Computed values

Formula & Symmetry & Theory & Remark & ΔH$_{f}$ [eV atom⁻¹] & observed \\
\hline
Pd4PtTe & C2/m & AM05 & doubtful: it includes the strain energy of another functional's geometry & -0.18 & - \\
Au$_{8}$InSn$_{2}$ & #12 & hybrid DFT (HSE06) & - & -0.05 & - \\
B$_{5}$AlN$_{4}$P$_{2}$ & #146 & RPA@r²SCAN & - & -0.62 & - \\
PbSn$_{2}$ZnS$_{4}$ & #10 & PET-OMat-S (machine-learned potential) & - & -0.40 & - \\
LiCd$_{2}$GaTe$_{4}$ & #121 & WC & doubtful: it includes the strain energy of another functional's geometry & -0.47 & - \\
Li5NBr2 & Immm & LAK & - & -1.17 & - \\
CoCrCl6 & R-3 & SCAN & doubtful: it includes the strain energy of another functional's geometry & -1.09 & - \\
YFe$_{2}$CoC & #123 & RPA@PBEsol & doubtful: it includes the strain energy of another functional's geometry & 0.00 & - \\
TiPtSn2S8 & P2/m & rev-vdW-DF2 & - & -0.69 & - \\
Mg$_{2}$V$_{2}$O$_{7}$ & #12 & optB88-vdW & - & -2.97 & Mg2V2O7 (P-1): formation enthalpy = -2835 kJ/mol (298 K, Kubaschewski's thermochemical tables) \\
MnFe$_{3}$Pt$_{12}$ & #229 & DFT (r2SCAN) & not the ground state & -0.36 & - \\
ZrRuIr$_{2}$ & #123 & DFT (r2SCAN) & - & -0.62 & - \\
BaTiSe$_{3}$ & #99 & DFT (r2SCAN) & - & -1.68 & - \\
NbZr$_{2}$SiC$_{4}$ & #156 & MACE-MPA-0 (machine-learned potential) & - & -0.02 & - \\
Na$_{4}$HF$_{3}$ & #221 & RPA@r²SCAN & - & -2.30 & - \\
Cd3SbI3 & Pm & optB88-vdW & - & -0.61 & - \\